- rhombohedral boron nitride, +4.5% shear strain between [1-100] and [11-20]: rVV10 theoretical smallest direct gap 4.680 eV; vs measured: BN (hexagonal (layered), P63/mmc): smallest direct gap 6.42 eV (film, 300 K, photocurrent excitation spectroscopy)